Simulation summary

We ran PBEsol on Fe5Ni (space group Cmmm) (at 7.5 GPa) and found that its calculated E_gap is 0.00 eV.
As measured, ClCs (Pm-3m) has a band gap of 8.3 eV. When beta-ClCs is calculated with HSEsol, the calculated E_gap is 5.99 eV.
We ran PBE on CGe₅Si₂ (space group P3m1) (-1.5% uniaxial strain along [11-20]) and found that its calculated E_gap is 0.00 eV.
We ran HSE06 on a sheet of Sb2SeTe2 and found that its calculated E_gap is 1.15 eV.
In experiments on PbS (Fm-3m) at ambient pressure, the band gap is 0.4 eV (bulk). We ran r2SCAN on galena (PbS) (space group Fm-3m) (at 1.5 GPa) and found that its calculated E_gap is 0.61 eV.
As measured, unstrained Cu2PbO2 (C2/c) has a band gap of 1.7 eV (powder, optical measurement). We ran PBEsol on Cu2PbO2 (space group C2/c) (-2.25% biaxial strain in the (010) plane) and found that its calculated E_gap is 0.52 eV.
When Ge₃Si₅ (space group Cmm2) is calculated with PBEsol, the calculated E_gap is 0.31 eV.
We ran PBEsol on ScTaO4 (space group P21) and found that its calculated E_gap is 3.12 eV.
When As₂BiCl₂Ta (space group P-6m2) is calculated with r2SCAN+rVV10, the calculated E_gap is 0.00 eV.
When Al₅B₂P₇ (space group Imm2) is calculated with PBE, the calculated E_gap is 0.87 eV.
We ran r2SCAN on Ba₂O₉SrTi₃ (space group Cmmm) (+1.6% uniaxial strain along [100], other dimensions held) and found that its calculated E_gap is 2.12 eV.
When Rb12IClBr10 (space group C2/m) is calculated with PBEsol, the calculated E_gap is 3.76 eV.